With vdW-DF2, we obtain for Br$_{2}$Cs$_{2}$I$_{4}$Ta (C2/m) a density of states N(E) averaged over approximately E$_{F}$ ± 0.4 eV of 0.766 states/eV per atom. With r2SCAN0, we obtain for CaFeO$_{6}$Te (P312) (remark: doubtful: the run may have ended in a false, metastable or unconverged electronic or spin state) a calculated widest band gap in the vicinity of the Fermi level of 3.523 eV, a calculated energy separation between the highest filled and lowest empty states of 3.523 eV and a maximum local spin moment of 2.083 μB. With r2SCAN, we obtain for CoNiCu$_{3}$ intermetallic (I4mm) a density of states N(E) averaged over approximately E$_{F}$ ± 0.2 eV of 0.565 states/eV per atom, a spin polarization near E$_{F}$ of -47.97 % and a maximum local spin moment of 1.979 μB. Calculations on a substitutional gallium impurity at the germanium site (Ga$_{\mathrm{Ge}}$) (site 3 of 3) in Ca$_{5}$Ge$_{3}$O (Fmmm) (site fraction 1/12) with PBEsol yield a density of states N(E) averaged over approximately E$_{F}$ ± 0.4 eV of 0.532 states/eV per atom. Calculations on a substitutional platinum impurity at the nickel site (Pt$_{\mathrm{Ni}}$) in cobalt nickel silicide Co$_{4}$NiSi$_{5}$ (P4/m) (site fraction 1/4) with PBEsol+DMFT yield a long-time d-shell moment in the paramagnet (maximum over sites) of 0.271 μB and a largest unscreened (instantaneous) d-shell local moment of 1.331 μB. With PBEsol, we obtain for a substitutional bismuth impurity at the calcium site (Bi$_{\mathrm{Ca}}$) in calcium manganese fluoride CaMnF$_{5}$ (C2/c) (site fraction 1/4) (remark: not the ground state) a total spin moment m$_{s}$ of the cell of 17 μB and a maximum local spin moment of 3.575 μB. With PET-OMat-S (machine-learned potential), we obtain for Co5Ir7 (Cmmm) a bulk modulus B$_{0}$ of 228 GPa. With TASK, we obtain for a substitutional niobium impurity at the silicon site (Nb$_{\mathrm{Si}}$) in thortveitite-type In$_{2}$O$_{7}$Si$_{2}$ (12.5% Nb-doped) a calculated widest band gap in the vicinity of the Fermi level of 4.502 eV and a calculated energy separation between the highest filled and lowest empty states of 0.000 eV. With mBEEF, we obtain for a neutral copper antisite on the tin site (Cu$_{\mathrm{Sn}}$) (next to 2 Au, 2 Cu and 8 Pd) in Pd$_{6}$AuCu$_{2}$Sn$_{3}$ intermetallic (Pmmm) (24-atom supercell) a density of states N(E) averaged over approximately E$_{F}$ ± 0.4 eV of 0.331 states/eV per atom. Calculations on FeTeO3F (P21/c) with r2SCAN (remark: not the ground state) yield a lattice parameter along the a axis of 5.127 Å, a b lattice parameter of 5.062 Å and a c lattice constant of 12.85 Å. Measurements on FeTeO3F (P21/c) find a = 5.067, b = 5.055 Å (single crystal, single-crystal X-ray diffraction, on the paper's own axes). With LDA, we obtain for a substitutional nickel impurity at the aluminum site (Ni$_{\mathrm{Al}}$) in Heusler AlCu$_{2}$Ti (site fraction 1/8) a density of states N(E) averaged over approximately E$_{F}$ ± 0.4 eV of 0.435 states/eV per atom. With r2SCAN, we obtain for a (001)-oriented surface of ReAl$_{12}$ intermetallic (Im$\bar{3}$) (film thickness 3.7 Å) an E$_{vac}$ − E$_{F}$ of 4.20 eV.